Calculated properties

BaTi(PO4)2 (space group C2/m); DFT (r2SCAN); E_f: -2.97 eV per atom
ThAl3 (space group P63/mmc); r2SCAN, for the best-conducting or the mean polarisation; energy of the first plasmon for the polarisation of highest conductivity or averaged over polarisations: 14.48 eV
perovskite F3KZn (space group Pm-3m); r2SCAN+rVV10; average volume per atom: 13.1 Å^3/atom; vs expt.: volume = 13.29 Å³/atom (diffraction)
lithium thallium lutetium oxide Li2TlLuO4 (space group Pmc2_1); DFT (r2SCAN); optical permittivity ε_opt: 4.37; lowest optical phonon frequency: 47 cm⁻¹; highest Γ-point phonon frequency including LO–TO splitting: 678 cm⁻¹; ν(Li) for oscillation in unison with its own images: 430 cm⁻¹